Computed values

Measurements on AlMn (τ, P4/mmm) find an ordered moment of 1.94 μB (for Mn). r2SCAN+rVV10 gives L10 AlMn a density of states within about 0.2 eV of the Fermi level of 0.512 states/eV per atom, a mean Fermi velocity of 4.879 10⁵ m/s, a spin polarisation near the Fermi level of -47.76 % and a largest spin moment on one atom of 2.724 μB.
PBEsol+D3(BJ) gives CsCu2I3 in Cmcm, #63 a theoretical band gap of 1.85 eV.
Experimentally, ZnSiO3 (phase not stated) has a formation enthalpy of -1260 kJ/mol, or -2.612 eV/atom (298 K). LDA gives ZnSiO3 in Ibam, #72 (initial structure: C2/c) an energy of formation of -2.44 eV per atom.
When La2CoO4 (Cmce) is measured, the volume is 13.50 Å³/atom (diffraction). PBEsol gives tetragonal La2CoO4 in I4/mmm, #139 (spin-polarized, FM) a volume of 12.9 Å³ per atom.
PBEsol gives Cu2FeGeTe4 in I-42m (at 4 GPa) a volume of 24.6 Å³ per atom.
HSE06 predicts that PtPdSe2S2 in P2_1/c, #14 (biaxially strained by +1.6% in the (001) plane) has a theoretical smallest direct gap of 1.655 eV.
LDA gives Cd3Mg4O7 in Imm2 a theoretical band gap of 1.10 eV.
r2SCAN gives ZnGeTe2 in P4/mmm, #123 a theoretical band gap of 0.00 eV.
PBEsol gives InAlN2 in P3m1, #156 (under uniaxial strain of -1.5% in the [0001] direction) an energy relative to the unstrained cell of 2.694 meV/atom and a uniaxial stress, positive in tension of -4.157 GPa.
PBEsol predicts that CdZn4S5 in R3m, #160 has a hole mass (harmonic mean over directions) of 0.508 m_e.
In the lab, SrTiO3 (I4/mcm) shows a band gap of 3.26 eV (perovskite, single crystal, 3 K, optical absorption). PBEsol gives tetragonal SrTiO3 in I4/mcm, #140 a theoretical band gap of 1.97 eV.
Measurements on ZnS (P63mc) find a band gap of 3.91 eV (2H, 2 K, gap at Gamma). HSE06 predicts that wurtzite ZnS in P6_3mc, #186 (initially wurtzite) has a theoretical smallest direct gap of 3.300 eV.
PBE+D3(BJ) predicts that Ta4SnSe10 in R3m, #160 (+2.4% (0001) biaxial strain, out-of-plane dimension fixed) has an energy relative to the unstrained cell of 13.65 meV/atom and a mean in-plane stress, positive in tension of 4.166 GPa.
In experiments on GaN (F-43m), the band gap is 3.3 eV (zincblende, low temperature). HSE06 predicts that zinc-blende GaN in F-43m has a theoretical band gap of 2.78 eV.
PET-OMAD-S (machine-learned potential) predicts that TiWN in P4/nmm has a shear modulus (Hill average) of 98.35 GPa, a Young's modulus (Hill average) of 256.1 GPa, an elastic constant C11 of 403.4 GPa, an elastic constant C12 of 275.4 GPa, an elastic constant C13 of 130.9 GPa and an elastic constant C33 of 227.0 GPa.
LDA predicts that Ba4HfZr3O12 in Im-3m (-2% biaxial strain in the (001) plane) has a volume of 13.9 Å³ per atom.